According to r2SCAN meta-GGA, orthorhombic Zn2B2O5 (Imm2, #44) has a mean atomic volume of 10.3 Å³ per atom.
According to r2SCAN meta-GGA, cubic perovskite HfPbO3 has a ΔEf of -2.72 eV/atom.
At the r2SCAN meta-GGA level, double perovskite NiSr2TeO6 (C2/m, #12) shows a calculated energy gap of 2.18 eV. Measurements on it find a band gap of 3.97 eV (powder, diffuse reflectance).
According to r2SCAN+rVV10, monoclinic VLi2O3Cl (C2/m, #12) has a ΔEf of -2.40 eV/atom.
According to r2SCAN meta-GGA, cubic Fe5CuO8 (F-43m, #216) has a maximum magnetic moment on an individual atom of 3.81 μ_B, a magnetisation μ0M of 1.18 T, a spin polarization ratio at the Fermi energy (absolute value) of 100 % and a ferromagnetic stabilization energy relative to the lowest competing magnetic order of -155 meV per magnetic atom. In the lab, Cu0.5Fe2.5O4 (alloy, Fd-3m) shows a saturation moment per atom of 0.7143 μB (10 K, saturation magnetization).
At the r2SCAN meta-GGA level, cubic ScKCs2Br6 (Fm-3m, #225) shows a mass density of 3.62 g/cc, an energy relative to competing phases of 8 meV atom⁻¹ and an E_coh of 3.47 eV/atom.
At the AFQMC on cohesion (with the RPA's size correction) level, tetragonal Sr4As2O (I4/mmm, #139) shows an AFQMC cohesive energy of 3.98 eV/atom and a relative correlation contribution to the cohesive energy of 37 %.
According to r2SCAN+rVV10, orthorhombic WGd2O6 (Ccce, #68) has a mass density of 8.31 g/cc, an energy relative to competing phases of 36 meV atom⁻¹ and an E_coh of 7.05 eV/atom.
According to HSE06 hybrid DFT, tetragonal GaAgSiTe4 (I-4, #82) has a calculated energy gap of 2.13 eV.
At the r2SCAN meta-GGA level, monoclinic BeK2ICl3 (P2_1, #4) shows a high-frequency dielectric constant ε∞ (r2SCAN) of 2.51.
According to r2SCAN+U, tetragonal FeCsF4 (I-42m, #121) (remark: the magnetic order is undecided) has a net spin moment of 0.83 Bohr magnetons per atom.
At the r2SCAN with spin-orbit coupling level, K2As (R-3m) shows a VBM spin splitting (r2SCAN) of 0.000 meV, a r2SCAN-calculated Rashba SOC parameter α of the VB edge of 0.00 eV Å, a r2SCAN spin splitting at the conduction band minimum of 0.000 meV, a r²SCAN conduction-band-edge Rashba constant of 0.00 eV Å and a valley splitting Δv of the valence band edge at the r²SCAN level of 0.000 meV.
At the r2SCAN+rVV10 level, hexagonal TaBr3 (P-62m, #189) shows a net spin moment of 0.00 Bohr magnetons per atom.
At the r2SCAN meta-GGA level, hexagonal Ni2Eu (P6_3/mmc, #194) shows a calculated energy gap of 0.00 eV.
According to GGA-PBE, cubic RhLiP (F-43m, #216) has a net spin moment of 0.00 Bohr magnetons per atom.
According to GGA-PBE, cubic Ir2MnTi (Fm-3m, #225) has a ΔEf of -0.55 eV/atom.
According to r2SCAN meta-GGA, monoclinic Y4Ca5O11 (C2/m, #12) has a mass density of 4.31 g/cc, an energy relative to competing phases of 55 meV atom⁻¹ and an E_coh of 6.40 eV/atom.
According to r2SCAN+rVV10, TeS2 (C2) has a mean atomic volume of 27.5 Å³ per atom.
According to r2SCAN+D4, CuCl2 (Pnnm) has a mean atomic volume of 21.6 Å³ per atom. Experimentally, CuCl2 (C2/m) has a volume of 21.92 Å³/atom (diffraction).
According to HSE06 hybrid DFT, Ge5As2Te8 (P-3m1) has a calculated Eg (direct) of 0.35 eV.
According to r2SCAN meta-GGA, monoclinic TaRbO3 has a ΔEf of -2.85 eV/atom.
According to r2SCAN+D4, Ge2P2S6 (P21/c) has a net spin moment of 0.00 Bohr magnetons per atom.
According to r2SCAN+U, orthorhombic Mn2La3As2F7 (Imm2, #44) has a maximum magnetic moment on an individual atom of 4.27 μ_B, a magnetisation μ0M of 0.00 T and a ferromagnetic stabilization energy relative to the lowest competing magnetic order of -272 meV per magnetic atom.
At the r2SCAN meta-GGA level, monoclinic RuNa2SbO6 (C2/m, #12) shows a net spin moment of 0.00 Bohr magnetons per atom.